cryolite-type Na3DyCl6 (P21/c): theory against experiment

Volume
- calculated, PBE: 26.32 Å³/atom
- expt.: 25.48 Å³/atom (293 K, diffraction)